Simulation summary

[r²SCAN] CuRhS2 (P3m1): formation energy per atom = -0.41 eV/atom
[GGA-PBE] AlIrSc2 (Fm-3m): formation energy per atom = -0.73 eV/atom
[r2SCAN+rVV10] PON (P-1): formation energy per atom = -1.29 eV/atom; vs experiment: PON (alloy, I-42d): formation enthalpy -371.7 kJ/mol (298 K, high-temperature solution calorimetry in sodium molybdate melt)
[r²SCAN] V2RuOs (Fm-3m): formation energy per atom = -0.33 eV/atom
[r²SCAN] As5Ni3Si (P2/m): formation energy per atom = -0.23 eV/atom
[GGA-PBE] Ni3Sb2TeY3 (Imm2): formation energy per atom = -0.86 eV/atom
[r2SCAN+U] α-CoI2 (P-3m1): formation energy per atom = -0.30 eV/atom; vs experiment: formation enthalpy -86 kJ/mol (298 K)
[r²SCAN] CaGeF6 (R-3): formation energy per atom = -3.30 eV/atom
[r²SCAN] K2PtS4Si (I4/mcm): formation energy per atom = -1.08 eV/atom
[r²SCAN] CsWO2N (Pbcm): formation energy per atom = -1.78 eV/atom
[LAK] NaZnP (P-62m): formation energy per atom = -0.44 eV/atom
[r²SCAN] NiO6Os2 (P-31c): formation energy per atom = -1.14 eV/atom
[r2SCAN+rVV10] CsNb2RuTe6 (P2_1/m): formation energy per atom = -0.61 eV/atom
[r²SCAN] LiCo(CN2)2 (P-3m1), no spin: formation energy per atom = -0.16 eV/atom
[r2SCAN+U] FeO3Sc (R-3): formation energy per atom = -2.77 eV/atom
[r2SCAN+U] Rb2CuNiF6 (C2): formation energy per atom = -2.51 eV/atom